DFT (LDA) run on NaNO₂ [Imm2], (010)-plane biaxial strain: -1% finished: volume = 11.9 Å³/atom [experimental value: unstrained NaNO2 (Imm2): volume = 13.92 Å³/atom (diffraction)]
DFT-PBEsol run on C [Fd-3m] finished: bulk modulus = 450 GPa [experimental value: bulk modulus = 435 GPa (diamond)]
DFT-PBEsol run on ZrMoNb2N4 [P-6m2] finished: bulk modulus = 324 GPa
DFT-r2SCAN run on Au₂S [Pn-3m] finished: volume = 24.5 Å³/atom [experimental value: volume = 21.09 Å³/atom (diffraction)]